r2SCAN gives ThTi2O6 (space group C2/c) a static dielectric constant of 34.

r²SCAN+rVV10 predicts that BaGeO₃ (space group P1̄) (gap: HSE06, wavelength: 589, thickness: 500) has a computed Kane energy of the transition across the least direct gap of 0.10 eV.

r²SCAN, of the electrons alone gives HgTaVO₆ (space group Cm) a birefringence of 0.061 and a refractive index of 2.289.

r2SCAN predicts that Ra₃Au (space group Immm) has an energy above competing phases of -3 meV/atom and a states at Fermi level of 0.75 per eV per atom.

r²SCAN+rVV10 predicts that InTeCl (space group Pnnm) has a density of 4.83 g/cm³, an energy above competing phases of 1 meV/atom and a cohesive energy of 3.03 eV/atom.

r²SCAN+rVV10 predicts that Na2PdF4 (space group P21/c) has a density of 4.07 g/cm³, an energy above competing phases of -23 meV/atom and a cohesive energy of 3.81 eV/atom.

r2SCAN gives RbB₂F₇ (space group P1) an electronic permittivity of 1.79.

r2SCAN predicts that ordered Ba₀.₅Sr₀.₅Mg₂N₂ (space group P3̄m1) has a formation energy of -0.8 eV/atom.

HSE06 predicts that KCuS (space group Pnma) has a computed band gap of 3.0 eV.

r2SCAN predicts that shandite-type Pd₃Tl₂S₂ has a phonon-limited resistivity at 300 K along the best direction in r2SCAN of 67.96 μΩ cm.

r2SCAN gives ScIrSn (space group P6̄2m) a formation energy of -0.9 eV/atom.

r²SCAN, from the Fermi surface gives ScNbB₄ (space group P6/mmm) a mean plasma frequency of 4.43 eV.

r2SCAN predicts that ordered Rb₀.₅K₀.₅N₃ (space group P4/nbm) has a volume of 17 Å³/atom.

r²SCAN+rVV10 gives KMnBi (space group P4/nmm) a net magnetic moment of 0.0 μB/atom.

r2SCAN predicts that Rb₂Pb₂Si₄O₁₁ (space group P1̄) has a net magnetic moment of 0.0 μB/atom.

an independent-particle absorption spectrum (r²SCAN+rVV10, shifted to G0W0's gap) gives NbTeI (space group R3m) (gap: G0W0, wavelength: 1064, thickness: 500) a computed height of the onset of absorption above the band gap of 0.04 eV and a spread of the onset of absorption between polarisations of 0.00 eV.

r²SCAN+rVV10 gives BaThAsTe (space group R3m) a formation energy of -1.6 eV/atom.

r2SCAN gives pyrite-type PbO2 (space group Pa-3) a volume of 13 Å³/atom. Experiment gives PbO2 (P42/mnm) a volume of 13.88 Å³/atom (diffraction).

PBEsol, at 300 K with vibrations gives Sr₂La₂Sb₃ (space group I4̄) a volume at 300 K with vibrations by PBEsol of 33.13 Å³ per atom.

r2SCAN predicts that NaCu₂S₂ (space group I4/mmm) has a net magnetic moment of 0.0 μB/atom.

r²SCAN+rVV10 predicts that TlTe₂ (space group C2/c) has a density of 6.92 g/cm³, an energy above competing phases of 57 meV/atom, a cohesive energy of 2.58 eV/atom and a states at Fermi level of 0.04 per eV per atom.

r2SCAN predicts that Sr₂ScIn₃O₈ (space group Pmn2₁) has a mean electron effective mass of 0.36 m_e.

HSE06 gives CdIBr (space group C2/m) a computed band gap of 3.4 eV.

r2SCAN gives SrMg₅Sb₂As₂ (space group P3̄m1) a density of 3.91 g/cm³, an energy above competing phases of 45 meV/atom and a cohesive energy of 2.94 eV/atom.